First-principles data

Q: What does PET-MAD-S 1.6 (machine-learned potential) give for ZrTiGe2Sb2 (space group P4mm)?
A: The lowest optical phonon at the zone centre (negative if imaginary) is 92.73 cm⁻¹.

Experimentally, Si3N4 (P63/m) has a highest zone-centre phonon of 1045 cm⁻¹ (beta, ceramic, 300 K, micro-Raman).
Task: estimate the GFN1-xTB (tight binding) result for beta-Si₃N₄ (space group P6₃/m, #176) (remark: without LO-TO splitting).
Answer: top optical phonon 849 cm-1

Q: What does DFT-PBEsol give for Al₄Nb₂Sc (space group I4/mmm, #139) (remark: without LO-TO splitting)?
A: The top optical phonon is 409 cm-1.

Q: What does DFT (LDA) give for Ti3S (space group Cmcm)?
A: The energy of formation is -1.07 eV/atom.

In experiments on BeS (F-43m) at ambient pressure, the bulk modulus is 105 GPa.
Q: What does AFQMC give for zinc blende BeS (space group F4̄3m, #216) (at 4.5 GPa)?
A: The bulk modulus is 118 GPa.

Q: What does DFT-r2SCAN give for Ag₅LaF₈ (space group I4̄m2, #119) (remark: without LO-TO splitting)?
A: The top optical phonon is 416 cm-1.

Q: What does DFT-r2SCAN give for ordered Sn₀.₂₅Si₀.₇₅ (space group P3m1, #156) (+1.5% biaxial strain in the (0001) plane)?
A: The volume is 24.1 Å³/atom.

Q: What does DFT-PBEsol give for InSnSb2 (space group Cmmm) (on the lattice of AuSnSb2) (remark: without LO-TO splitting)?
A: The top optical phonon is 155 cm-1.